{"formula": "tetragonal Hf3 Si2", "sg": "P4/mbm, No. 127", "xc": "DFT (r2SCAN)", "a-axis length [Å]": 7.001, "lattice parameter c [Å]": 3.658, "measured": "a = 7, c = 3.671 Å (U3Si2 type)"}
{"formula": "M'-YTaO4", "xc": "revTPSS", "a-axis length [Å]": 5.130, "b-axis length [Å]": 5.455, "lattice parameter c [Å]": 5.318, "unit-cell angle β [°]": 96.70, "measured": "a = 5.11, c = 5.292 Å (XRD, on the paper's own axes)"}
{"formula": "cubic Cd6 Yb1", "sg": "I23, No. 197", "xc": "r2SCAN+rVV10", "a-axis length [Å]": 15.476, "measured": "a = 15.638 Å (diffraction)"}
{"formula": "rhombohedral Cs4PbBr6", "xc": "B3LYP", "a-axis length [Å]": 14.299, "lattice parameter c [Å]": 17.764, "measured": "a = 13.722, c = 17.299 Å (293 K, diffraction)"}